Ge3Ti5 [P63/mcm, #193], substitutional Co impurity at the Ge site, 1 in 12; AM05; density of states within about 0.4 eV of the Fermi level: 0.834 states/eV per atom
Co2Sb3 [R-3c, #167], neutral Sb self-interstitial, 30-atom cell; r2SCAN meta-GGA; largest shift of a host atom: 0.334 Å
As2SiSr, film with its surfaces parallel to the (110) planes, about 10 Å thick (on the ordered crystal's own axes), with P for the outermost As; WC; ionization energy: 3.97 eV
C2CoLa [Amm2, #38]; r2SCAN meta-GGA; volume: 13.6 Å³ per atom
As2CoLaNi [I-4m2, #119], (100) face, 8.1 Å film; HSE06 hybrid DFT; calculated band gap: 0.00 eV
Ir7Rh3 [C2/m, #12], (010) face, 5.7 Å film; r2SCAN meta-GGA; work function: 5.27 eV
Na2HOBr [P21/m], (010) surface, 7.4 Å film; DFT (PBEsol); ionization energy: 5.71 eV
stephanite (Ag5S4Sb), substitutional Cd impurity at the Sb site, 1 in 4; HSE06 hybrid DFT; calculated widest gap near the Fermi level: 1.351 eV; vs lab value: undoped Ag5S4Sb (stephanite, Cmc21): band gap = 1.62 eV (powder, diffuse reflectance spectroscopy)
PdSn, film with its surfaces parallel to the (110) planes, about 10 Å thick; DFT (PBEsol); calculated band gap: 0.00 eV
MoN [P31c, #159], substitutional Pt impurity at the Mo site (site 1 of 2), 1 in 24; HSE06 hybrid DFT (remark: doubtful: the cells may differ in a second way, such as a distortion that only some of them made, so their differences needn't come from the stated change); density of states within about 0.4 eV of the Fermi level: 0.248 states/eV per atom
HfW2TiO8 [Immm], (001) surface, 3.4 Å film; BEEF-vdW; density of states within about 0.2 eV of the Fermi level: 0.595 states/eV per atom
Al3Cu4 [R-3, #148]; DFT (PBEsol); density of states within about 0.4 eV of the Fermi level: 0.195 states/eV per atom; shear modulus (Hill average): 38.14 GPa; Young's modulus (Hill average): 104.8 GPa; elastic constant C11: 247.6 GPa; elastic constant C12: 98.63 GPa; elastic constant C13: 67.29 GPa
F2O6P2Zr [P-3m1, #164], freestanding sheet, 2 layers; DFT-LDA; ionization energy: 8.23 eV
monoclinic wolframite-type CuO4W, (010) face, 5.5 Å film; HSEsol (remark: not the ground state); largest spin moment on one atom: 0.777 μB
Be2La2O5 [C2/c, #15]; DD-r2SCANH; calculated widest gap near the Fermi level: 6.649 eV; calculated gap between filled and empty levels: 6.649 eV
As3In8Sb5 [R3m, #160], neutral In vacancy (site 2 of 8), 48-atom cell, from the pure elements; DFT (PBEsol); formation energy: 1.93 eV
CCr2Ga MAX phase, substitutional Re impurity at the Cr site, 1 in 16; PBEsol+DMFT; largest lasting moment of a d shell in the paramagnet: 0.602 μB; largest instantaneous moment of a d shell: 2.044 μB
BaCF [C2/m, #12], (010) face, 8.7 Å film; HSE06 hybrid DFT; calculated band gap: 4.14 eV
Pb2SSe [Fmmm, #69], (010) face, 15.0 Å film; BEEF-vdW; ionization energy: 4.66 eV
theta-MnN [I4/mmm], Co substituting for Mn, 1 in 16; r2SCAN meta-GGA; lattice constant a: 2.964 Å; lattice constant c: 4.141 Å; mean distance from the doped site to its 6 nearest neighbours: 2.109 Å; change in volume per atom: -1.127 %
MgCdZn3Te5, (010) film, about 9 Å thick (on the ordered crystal's own axes), with O for the outermost Te; r2SCAN meta-GGA; ionization energy: 5.39 eV
CsKSnZn [P21/m, #11], neutral Sn vacancy, 32-atom cell, from the pure elements; PET-OMat-S+D3(BJ) (machine-learned potential); formation energy: 1.82 eV
NbS2Se2W [C2/m, #12], freestanding sheet, 2 layers; rVV10; cleavage energy: 0.49 J/m²
Al5Sc2Zr [I4/mmm, #139]; DFT (PBEsol); formation energy: -0.48 eV per atom
CuBC4N4 [P-43m], Cl substituting for Cu, 1 in 4; DD-RSH-CAM; calculated widest gap near the Fermi level: 6.174 eV; calculated gap between filled and empty levels: 6.174 eV
Ga8TeSe3S4 [Pm], Br substituting for S (site 1 of 4), 1 in 8; DFT-LDA; calculated widest gap near the Fermi level: 0.282 eV; calculated gap between filled and empty levels: 0.000 eV
Au3InSb2 [I4/mmm, #139], (110) face, 11.2 Å film; MS-B86bl (remark: doubtful: it includes the strain energy of another functional's geometry); surface energy: 0.42 J/m²
Al2Ga2PSb3 [Amm2, #38]; MS2; calculated band gap: 0.00 eV
C3HfTa2V [R3m, #160], neutral Ta vacancy (site 1 of 2), 28-atom cell; r2SCAN meta-GGA; density of states within about 0.4 eV of the Fermi level: 0.443 states/eV per atom
Lu2O5Ti [Cmcm, #63], (001) face, 10.3 Å film; r2SCAN+D3(BJ)-ATM; surface energy: 1.66 J/m²
TiW [Cmme, #67], (010) face, 9.1 Å film; EAM (force field); surface energy: 1.90 J/m²
Gd2O7Zr2 [Fd-3m, #227], substitutional F impurity at the O site (next to 2 Zr), 1 in 28; DFT (PBEsol); net spin moment of the cell: 55 μB; largest spin moment on one atom: 6.851 μB